## Cs3KRb2O6 [Imm2]
r2SCAN+D4 results
calculated band-gap energy: 2.11 eV

## Co2VSi2 [I4/mmm], on the lattice of Co2ZrSi2
HSE06 results
elastic stiffness coefficient c<sub>13</sub>: 118.2 GPa
elastic stiffness coefficient c<sub>33</sub>: 240.7 GPa
elastic stiffness coefficient c<sub>44</sub>: 58.12 GPa
maximum local spin moment: 2.176 μ_B
Hill-averaged Poisson ratio: 0.298
longitudinal acoustic velocity (polycrystalline average): 6.163 km s⁻¹

## ordered Li<sub>2</sub>Si<sub>0.5</sub>Ge<sub>0.5</sub>S<sub>3</sub> [Cm], +1.5% biaxial strain in the (001) plane
r2SCAN results
calculated E<sub>g</sub>^dir: 1.706 eV

## C<sub>3</sub>H<sub>3</sub>P<sub>7</sub>S<sub>3</sub> [P-1]
r2SCAN+rVV10 results
E<sub>f</sub>: 0.15 eV atom⁻¹

## B2 IrAl [Pm-3m], +1% uniaxial strain along [110]
MS1 results
calculated band-gap energy: 0.00 eV

## Ta<sub>2</sub>MoSe<sub>4</sub>Te<sub>2</sub> [P3m1], +4.5% biaxial strain in the (0001) plane, other dimensions held
optB88-vdW results
average DOS within approximately ±0.2 eV of the Fermi level: 0.747 states/eV per atom

## C<sub>20</sub>H<sub>28</sub>I<sub>2</sub>O<sub>4</sub> [P2<sub>1</sub>/c]
HSE06+D3(BJ) results
bulk modulus: 9 GPa

## ScNbMnFe [P42/mmc], +3% biaxial strain in the (001) plane
AM05 results
average volume per atom: 14.7 Å3/atom

## Ba<sub>2</sub>SrO<sub>3</sub> [C2/m], C2 order
PBEsol results
calculated band-gap energy: 2.16 eV

## chalcopyrite silver gallium telluride
HSE06 results
average volume per atom: 30.8 Å3/atom
expt.: volume 29.51 Å³/atom (diffraction)

## MnIrCoSn [F-43m]
MS0 results
average volume per atom: 14.4 Å3/atom

## C<sub>6</sub>H<sub>8</sub>N<sub>2</sub>O<sub>2</sub> [P2<sub>1</sub>/c], -2% biaxial strain in the (010) plane
PET-OMAD-S+D3(BJ) (machine-learned potential) results
energy relative to the unstrained structure: 0.784 meV per atom
mean in-plane stress σ<sub>∥</sub> (positive = tensile): -0.746 GPa

## KTaSe<sub>2</sub> [P6<sub>3</sub>/mmc]
optB88-vdW results
elastic stiffness coefficient c<sub>13</sub>: 32.75 GPa
elastic stiffness coefficient c<sub>33</sub>: 128.0 GPa
elastic stiffness coefficient c<sub>44</sub>: 40.13 GPa
Hill-averaged Poisson ratio: 0.235
longitudinal acoustic velocity (polycrystalline average): 4.152 km s⁻¹
transverse elastic wave velocity in the polycrystal: 2.444 km s⁻¹

## BiSBr [P3m1]
HSE06+D3(BJ) results
calculated band-gap energy: 2.32 eV
expt.: BiSBr (SbSI type, Pnma): band gap 1.88 eV

## In<sub>2</sub>SnTe [Pmn2<sub>1</sub>]
PBEsol results
E<sub>f</sub>: -0.07 eV atom⁻¹

## BaGa<sub>2</sub>Se<sub>4</sub> [Cccm], +2.25% biaxial strain in the (010) plane, other dimensions held
DD-r2SCANH results
calculated band-gap energy: 3.27 eV